DFT results

compound; symmetry; system; theory; remark; result; lab value
PtTe4V; P2/m; -0.8% uniaxial deformation along [100]; PBE+D3(BJ); -; calculated electronic band gap 0.00 eV; -
GaIn3S2Se2; P3m1; -1.5% (0001) biaxial strain; PBE+D3(BJ); -; V/N 25.9 A^3/atom; -
NbO5V; Cm; +1.5% (001) biaxial strain; rev-vdW-DF2; doubtful; m_e* 1.16 m_e; -
GeP; -; sheet; HSE06@PBE; -; EA 3.65 eV; -
Co3GePtSi3; R3; -; GGA-PBE; -; V/N 12.2 A^3/atom; -
HfGe2SiO8; Pmmm; -; SevenNet-l3i5 (machine-learned potential); -; "G_H 122.2 GPa; Young's modulus (Voigt–Reuss–Hill average) 309.5 GPa"; -
ordered Sc0.5Ga0.5N; P4/mmm; lattice parameters set to ScInN2 values; GGA-PBE; -; bulk modulus B 101 GPa; -
Ge2SbScSe5; -; 2D form; GGA-PBEsol; -; m_e* 0.30 m_e; -
Al5InN6; P3m1; P = 5 GPa; HSE06@PBE; -; calculated direct gap E_g,dir 2.688 eV; -
NiI2 (nickel iodide); C2/m; -2.4% uniaxial deformation along [100]; rVV10; -; "first-shell I bond distance (max.) 2.774 Å; average lateral strain 0.704 %"; -
EuY2S4; I-42d; -; PBE+U; -; formation energy from the elements -2.36 eV/atom; -
O6Pb2SnTi; P4mm; -; PBEsol+U; -; reciprocal of the direction-averaged inverse hole effective mass 0.675 m_e; -
Ge3Sn; P21/m; -0.8% biaxial strain in the (001) plane; r²SCAN; -; V/N 25.5 A^3/atom; -
MoSi4Zr; P2; -; DFT-LDA; -; V/N 14.4 A^3/atom; -
Y2Al5GaN8; P4/mmm; on the lattice of Y2Sc5GaN8; GGA-PBEsol; -; reciprocal of the direction-averaged inverse hole effective mass 0.330 m_e; -
perovskite potassium magnesium fluoride; Pm-3m; +1% (001) biaxial strain; GGA-PBE; -; "relative permittivity ε_r (electronic contribution, averaged over directions) 2.064; static refractive index n(0) averaged over directions 1.437; double refraction (n_e − n_o) -0.002"; "unstrained KMgF3 (Pm-3m): refractive index 1.392 (at 589 nm); unstrained KMgF3 (cubic perovskite, Pm-3m): electronic permittivity 2.04"
Ag2LiNaTe2; P-3m1; -; PET-OMat-S (machine-learned potential); without LO-TO splitting; highest phonon wavenumber at q = 0 (without LO–TO splitting) 228 cm-1; -
t-tellurium; -; +1.2% uniaxial deformation along [1-100]; DFT-LDA; -; V/N 32.3 A^3/atom; unstrained Te (P3121): volume 33.94 Å³/atom (diffraction)
NbZn2; Fd-3m; -; GGA-PBEsol; -; V/N 14.5 A^3/atom; NbZn2 (P63/mmc): volume 15.02 Å³/atom (diffraction)
Ba2BiNbO6; Fm-3m; -; DFT-LDA; doubtful; m_e* 1.03 m_e; -
Ge2N8SiSn3; Pm; +0.75% uniaxial deformation along [100]; GGA-PBE; -; calculated direct gap E_g,dir 0.831 eV; -
MgGeN2 (magnesium germanium nitride); P3m1; -; GGA-PBE; -; bulk modulus B 128 GPa; -
cubic double perovskite MoO6Sr2Zn; -; P = 7.5 GPa; AM05; -; V/N 11.9 A^3/atom; MoO6Sr2Zn (I4/m) at ambient pressure: volume 12.46 Å³/atom (diffraction)
Mg10Al3In; Cm; -; r²SCAN; -; V/N 21.5 A^3/atom; -